Simulation summary

InGaO₃ II
functional: DFT-HSE06
calculated min. direct gap: 3.49 eV
bandgap calculated with spin–orbit coupling (SOC): 3.26 eV
measured: InGaO3 (β-Ga2O3 type, C2/m): band gap 3.3 eV (approximate)

orthorhombic Mg₂InSbSe₂ (space group Imm2, no. 44)
functional: DFT-r2SCAN
ΔH_f: -0.93 eV atom⁻¹

orthorhombic Bi₂GeO₅ (space group Cmc2₁, no. 36)
functional: DFT-PBEsol
magnetic moment: 0.00 μB/atom

triclinic Ga₄Al₆BiSb₇As₂ (space group P1, no. 1)
functional: r2SCANh
average volume per atom: 27.8 Å3/atom

orthorhombic Pt-Sn compound PtSn₄ (space group Ccce, no. 68)
functional: DFT-r2SCAN
average volume per atom: 23.9 Å3/atom
measured: volume 23.39 Å³/atom (diffraction)

monoclinic Cs₂Sb₂(O₂)F₁₀ (space group P2/m, no. 10)
functional: DFT-HSE06
calculated electronic band gap: 5.07 eV

La5PdSe4 (space group I4/mmm)
functional: phonons alone in r2SCAN, at 300 K
electron λ_mfp (300 K, r2SCAN, any SOC correction applied): 4.3 nm
phonon-limited electrical resistivity at 300 K (r2SCAN, including any spin-orbit correction): 61.98 μΩ cm

monoclinic GeSeS (space group C2, no. 5)
functional: DFT-r2SCAN
magnetic moment: 0.00 μB/atom

orthorhombic scandium silicide Sc₃Si₅ (space group Fdd2, no. 43)
functional: DFT-r2SCAN
average volume per atom: 17.0 Å3/atom

triclinic lanthanum bismuth oxide La₄Bi₂O₉ (space group P1, no. 1)
functional: DFT-r2SCAN
r2SCAN-BTE κ_l ∥ a at 300 K: 1.31 W/m·K
b-axis lattice thermal conductivity at 300 K from the Boltzmann transport equation with r2SCAN: 1.44 W/m·K
c-axis lattice thermal conductivity at 300 K from the Boltzmann transport equation with r2SCAN: 1.13 W/m·K
κ-weighted median phonon MFP (r2SCAN, BTE, 300 K): 21.5 nm
r2SCAN-BTE orientationally averaged lattice thermal conductivity at 300 K in the isotopically pure limit: 1.29 W/m·K
proportion of heat-carrying phonon scattering due to four-phonon interactions in an r2SCAN BTE calculation at 300 K: 16.4 %

hexagonal Y₂Sc₂Zr₂BeB₁₁ (112̄1) surface (space group P6̄m2, no. 187)
functional: DFT-r2SCAN
surface energy σ: 2.64 J m-2

MgAl2SiAs4 (space group Pmn21)
functional: DFT-r2SCAN
ΔH_f: -0.52 eV atom⁻¹

Cs2SnO3 (space group Cmcm), (100) surface
functional: DFT-r2SCAN
surface energy σ: 0.33 J m-2

tetragonal potassium telluride KTe₂ (space group I4/mmm, no. 139)
functional: r2SCAN+rVV10
magnetic moment: 0.00 μB/atom

monoclinic Ag₂HgSnTe₂Se₂ (space group C2, no. 5)
functional: DFT-HSE06
calculated electronic band gap: 0.45 eV

CaCo2Ni2 (space group I4/mmm), (112) surface
functional: DFT-r2SCAN
E_vac − E_F: 3.87 eV

orthorhombic TlAgZn₂As₂Se₆ (space group I222, no. 23)
functional: DFT-r2SCAN
crystallographic density D_x: 5.66 g cm⁻³
ΔE vs. competing phases: 4 meV per atom
cohesive energy: 2.83 eV atom⁻¹

NbPtGe (space group Pnma), (112) surface
functional: DFT-r2SCAN
surface energy σ: 1.51 J m-2

CrBO3 (space group R-3c), double counting: following, kelvin: 600
functional: r2SCAN+DMFT at 600 K
DMFT magnetic-ion character of the band-edge states (lesser of the two edge values, 0 if there is no gap or a broad band defines it): 83 %

hexagonal tantalum antimonide TaSb (space group P6̄m2, no. 187)
functional: DFT-r2SCAN
ΔH_f: 0.02 eV atom⁻¹

trigonal GeSbTe (space group P3̄m1, no. 164)
functional: r2SCAN+rVV10
modulus of rigidity: 22 GPa
Young's modulus E: 54 GPa

orthorhombic radium lead fluoride RaPbF₆ (space group Cmme, no. 67)
functional: DFT-r2SCAN
calculated electronic band gap: 3.29 eV

PbHfSe3 (space group Pnma), temperature: 600, bands: hse06, carriers: electrons, doping: 19
functional: r2SCAN's bands fitted to HSE06's (with spin-orbit coupling)
E_g of the adopted band structure in HSE06 with spin-orbit interaction: 1.46 eV

monoclinic lead metatantalate (space group Pm, no. 6)
functional: DFT-r2SCAN
magnetic moment: 0.00 μB/atom